Simulation summary

According to DD-RSH-CAM, YBS3 in C2/m (+1.5% biaxial strain in the (001) plane) has a computed direct band gap of 2.796 eV.
At the HSE06 level, MgGe4O9 in C2, no. 5 shows a computed direct band gap of 4.890 eV.
According to WC, Mg3GeSe4 in I-42m has a computed direct band gap of 1.833 eV.
At the HSE06 level, zincblende AlAs shows a computed direct band gap of 2.893 eV. As measured, it has a smallest direct gap of 3.13 eV.
According to SOGGA11-X, ordered HgS0.5Te0.5 in P-4m2, no. 115 has a computed direct band gap of 1.411 eV.
According to r2SCAN, LiInF4 in Cmmm has a computed direct band gap of 5.382 eV.
At the r2SCAN+D3(BJ)-ATM level, ZrHfSe2Te2 in Cm, no. 8 ((100) in-plane biaxial strain of +1.5%) shows a computed direct band gap of 0.206 eV.
At the evGW0@r2SCAN level, SrBaRbO6Cl in R3m, no. 160 shows a computed direct band gap of 3.725 eV.
At the HISS level, PbCdSSe in P3m1, no. 156 shows a computed direct band gap of 1.860 eV and a hole effective mass mh* harmonically averaged over directions of 0.990 m0.
At the OFR2 level, Zn2Cd2CaTe5 in R3m, no. 160 (uniaxial strain ε = +1.5% along [0001]) shows a computed direct band gap of 0.854 eV.
According to PBE0, BiMgBaF in P4/nmm, no. 129 ((001) in-plane biaxial strain of +2%) has a computed direct band gap of 2.213 eV. When unstrained BiMgBaF (LaOAgS-type (1111) tetragonal, P4/nmm) is measured, the band gap is 0.9 eV (powder, diffuse reflectance).
At the HISS+SOC level, wolframite TaInO4 shows a computed direct band gap of 6.525 eV.
At the evGW0@r2SCAN level, Ca6S5Se in C2/m (-1% uniaxial strain along [100]) shows a computed direct band gap of 5.045 eV.
At the HSE06 level, TlLi2AsS4 in I-42m, no. 121 shows a computed direct band gap of 2.371 eV.
According to r2SCAN0+SOC, ZrAuAsO5 in C2/c, no. 15 has a computed direct band gap of 4.211 eV.
At the PBE0 level, fergusonite TaYO4 in C2/c, no. 15 (uniaxial strain ε = +2% along [100]) shows a computed direct band gap of 6.727 eV, a total energy per atom referenced to zero strain of 2.998 meV atom⁻¹ and a uniaxial stress (tension positive) of 3.732 GPa. Measurements on unstrained TaYO4 (C2/c) find a band gap of 5.0 eV (transmittance).
At the GW (G0W0 from r2SCAN) level, NaBO2 in Cc, no. 9 shows a computed direct band gap of 7.269 eV.
According to HSE06, Sr4TeSe3 in P4/mmm has a computed direct band gap of 2.751 eV.
According to HSE06, Li2NaKSe2 in P4mm, no. 99 (at the lattice parameters of KNaLi2S2) has a computed direct band gap of 3.487 eV.
According to v2-sregTM, Ba2CaS3 in Immm (on the lattice of Ba2SrS3) has a computed direct band gap of 2.450 eV.
According to HSE12s+SOC, Sn8SSe3Te4 in R-3m (on the lattice of Pb8SSe3Te4) (remark: doubtful: the gap is so narrow that the bands may be crossed or inverted) has a computed direct band gap of 0.037 eV.
According to HSEsol, RbCsGeBr4 in I4mm, no. 107 ((110) in-plane biaxial strain of -1%) has a computed direct band gap of 1.635 eV.
At the DD-RSH-CAM+SOC level, MoWCaSrO8 in I-4, no. 82 shows a computed direct band gap of 7.244 eV.
At the HSE06 level, AlSc2K3Sb3H3 in R3, no. 146 shows a computed direct band gap of 2.239 eV, a polycrystalline shear modulus in the Voigt-Reuss-Hill approximation of 9.05 GPa, a Young's modulus (Voigt–Reuss–Hill average) of 23.84 GPa, a second-order elastic constant C11 of 46.19 GPa, a second-order elastic constant C12 of 25.52 GPa and a second-order elastic constant C13 of 13.85 GPa.